| Compound | Symmetry | Case | Theory | Remark | Incompressibility [GPa] | measured |
|---|---|---|---|---|---|---|
| tetragonal Sc3HfZn4 | P4/mmm, #123 | - | DFT-PBEsol | - | 93 | - |
| cubic Pt7Sn | Fm-3m, #225 | - | PET-OMat-S (machine-learned potential) | - | 209 | - |
| tetragonal Co2MnGa | P4/mmm, #123 | initial space group P4/mmm, form 1 | SevenNet-l3i5 (machine-learned potential) | doubtful: it relaxed to a cell whose proportions differ from the given one's by over 8% | 179 | - |
| WCo2 | C2/m | - | DFT-r2SCAN | doubtful: the run may have ended in a false, metastable or unconverged electronic or spin state | 302 | - |
| rhombohedral CuGeO3 (copper germanate) | R3c, #161 | - | MACE-MPA-0 (machine-learned potential) | - | 177 | CuGeO3 (Pmma): bulk modulus = 40 GPa |
| orthorhombic Pt5Al3 | Cmmm, #65 | - | EAM (force field) | doubtful: it relaxed to a cell whose proportions differ from the given one's by over 8% | 216 | - |
| orthorhombic ZrNbSi4C6 | Pmm2, #25 | - | MACE-MPA-0 (machine-learned potential) | - | 186 | - |
| cubic FeCoAl4O8 | F-43m, #216 | - | DFT-PBEsol | not the ground state | 204 | - |
| monoclinic Co2Cu2Ni3 | Cm, #8 | - | EAM (force field) | - | 166 | - |
| rhombohedral TiW2Mo4Al | R-3m, #166 | ordering with R-3m symmetry, 50% of pairs unlike | PET-OMat-S (machine-learned potential) | - | 217 | - |
| MgCu3S2TeSe | Pm | - | PET-OMat-S (machine-learned potential) | - | 61 | - |
| cubic TiTaW4 | F-43m, #216 | - | SevenNet-0 (machine-learned potential) | - | 229 | - |
| rhombohedral InCoS2 | R-3m, #166 | - | DFT-r2SCAN | - | 74 | - |
| orthorhombic TiAu3 | Pmmn, #59 | - | EAM (force field) | - | 145 | - |
| monoclinic C7H5As | Pc, #7 | - | HSE06+D3 | - | 7 | - |
| Gd3Pb7 | Cmmm | - | DFT-r2SCAN | - | 54 | - |
| cubic MgBe3Te4 | P-43m, #215 | - | DFT-PBEsol | - | 53 | - |
| monoclinic SOI2 | P2_1/m, #11 | - | r²SCAN+D3(BJ) | - | 10 | - |
| wurtzite cadmium(II) oxide | - | initialized in the wurtzite phase | DFT (LDA) | - | 113 | CdO (Fm-3m): bulk modulus = 147 GPa (powder, high-pressure X-ray diffraction) |
| trigonal CoNiCu | P3m1, #156 | - | EAM (force field) | - | 155 | - |
| Cd2InVAs4 | I-4 | - | PET-OMat-S (machine-learned potential) | - | 50 | - |
| tetragonal Fe4Ir2GaSn | P-4m2, #115 | constrained to the Fe4Ir2GaGe lattice | DFT-PBEsol | - | 285 | - |
| KLuTe2 | R-3m | on the lattice of KGdTe2 | DFT-PBEsol | - | 25 | - |
| orthorhombic Fe3Co3Mn2 | Fmmm, #69 | - | SevenNet-l3i5 (machine-learned potential) | - | 150 | - |